First-principles data

## Zr3Si5C8 (P-4), +1% biaxial strain in the (100) plane
MS2 results
calculated energy gap: 0.61 eV

## Hf3CN (R-3)
DFT (PBE) results
N(E) within ~0.2 eV of E_F: 0.649 states/eV per atom

## hexagonal diamond Si (P63/mmc)
GFN1-xTB (tight binding) results
second-order elastic constant C33: 171.1 GPa
second-order elastic constant C44: 34.67 GPa
Voigt-Reuss-Hill Poisson ratio ν_VRH: 0.271
Vickers hardness (empirical model): 6.774 GPa
speed of sound (longitudinal, polycrystalline): 8.211 km/s
S-wave velocity of the polycrystalline material: 4.603 km/s
lab value: Si (Fd-3m): Poisson's ratio = 0.22 (298 K), longitudinal speed of sound = 9101 m/s, transverse speed of sound = 5.4 km/s; Si (cubic, Fd-3m): Knoop hardness = 1150 kgf/mm² (298 K)

## monoclinic SnSiO₄ (P2₁/c)
revPBE results
electron band mass: 0.30 m0

## tetragonal RuGa₂ (P4/mmm)
SevenNet-l3i5 (machine-learned potential) results
G_VRH: 44.53 GPa
polycrystalline Young's modulus (Hill): 120.1 GPa
second-order elastic constant C11: 228.7 GPa
second-order elastic constant C12: 44.55 GPa
second-order elastic constant C13: 104.9 GPa
second-order elastic constant C33: 241.2 GPa

## orthorhombic Re₂TaTi (Pmmm), (010)-plane biaxial strain: +1%
DFT (PBEsol) results
calculated energy gap: 0.00 eV

## Gd2Cu6As5 (I4/mmm)
PBE+U results
lattice parameter a: 3.921 Å
cell parameter along the c axis: 29.65 Å

## monoclinic S (sulfur) (C2/m)
DFT (PBE) results
remark: doubtful
volume: 19.9 Å³/atom
lab value: S (Fddd): volume = 25.76 Å³/atom (298 K, diffraction)

## orthorhombic ZnCdSiO₄ (Pmma)
DFT (PBE) results
remark: without LO-TO splitting
ω_max(Γ): 875 1/cm

## hexagonal MoTa₂N₃ (P6̄m2), at 4 GPa
r2SCAN meta-GGA results
volume: 10.5 Å³/atom

## PtIrSi (F-43m)
DFT (PBEsol) results
calculated energy gap: 0.00 eV

## Ga6N5P (Cm), +4.5% uniaxial strain along [010]
DFT-LDA results
remark: doubtful: the gap is so narrow that the bands may be crossed or inverted
calculated direct band gap: 0.050 eV

## kesterite-type CZTS, (001)-plane biaxial strain: +0.8%
DFT (PBEsol) results
lattice parameter a: 5.426 Å
cell parameter along the c axis: 10.66 Å
density: 4.652 g/cm^3
mean NN distance: 2.311 Å
minimum distance from Cu to its nearest neighbors: 2.285 Å
longest Cu bond length in the first coordination shell: 2.287 Å
lab value: unstrained Cu2ZnSnS4 (I-4): a = 5.432, c = 10.831 Å (295 K, neutron powder Rietveld refinement); unstrained Cu2ZnSnS4 (kesterite, I-4): density = 4.56 g/cm³

## rhombohedral SiGe (R3̄m)
optB88-vdW results
volume: 22.1 Å³/atom

## monoclinic GaLuO₃ (C2/m), fixed InGaO₃ cell
DFT (PBE) results
mean NN distance: 1.996 Å
average of the 6 shortest interatomic distances from the Lu site: 2.215 Å

## tetragonal Hf₂SrPbO₆ (P4/mmm)
DFT (PBEsol) results
density: 9.002 g/cm^3
mean NN distance: 2.216 Å
lattice parameter a: 4.100 Å
cell parameter along the c axis: 8.205 Å
average of the 12 shortest interatomic distances from the Pb site: 2.922 Å

## LiC (Immm), -2.25% biaxial strain in the (100) plane
DFT-LDA results
energy difference ΔE with respect to the unstrained lattice: 5.596 meV per atom
mean biaxial stress (tension positive): -3.692 GPa

## BaPbHf2O6 (P4/mmm), -1.6% biaxial strain in the (001) plane
HSE06@PBE results
calculated direct band gap: 4.801 eV

## tetragonal VMnLiF₆ (P4₂nm)
DFT (PBEsol) results
calculated energy gap: 0.00 eV

## Na2CaOF2 (P4/mmm), +1% uniaxial strain along [001]
DFT (PBE) results
energy difference ΔE with respect to the unstrained lattice: 0.666 meV per atom
σ (uniaxial, tension positive): 1.235 GPa

## monoclinic V₃TiO₈ (P2/m)
r2SCAN meta-GGA results
N(E) within ~0.4 eV of E_F: 0.398 states/eV per atom
spin polarization around the Fermi energy: 99.64 %
max. atomic spin moment m_s: 1.307 μ_B

## TiO2-II (Pbcn), +1.6% uniaxial strain along [001]
MACE-MPA-0 (machine-learned potential) results
energy difference ΔE with respect to the unstrained lattice: 2.031 meV per atom
σ (uniaxial, tension positive): 3.873 GPa

## MoCr6Co (P-6m2)
MACE-MPA-0 (machine-learned potential) results
formation energy per atom: 0.35 eV per atom

## CaF2-type nickel disilicide, uniaxial [001] strain of -2.4%
DFT-LDA results
N(E) within ~0.2 eV of E_F: 0.300 states/eV per atom
average band velocity magnitude at E_F: 6.855 10⁵ m/s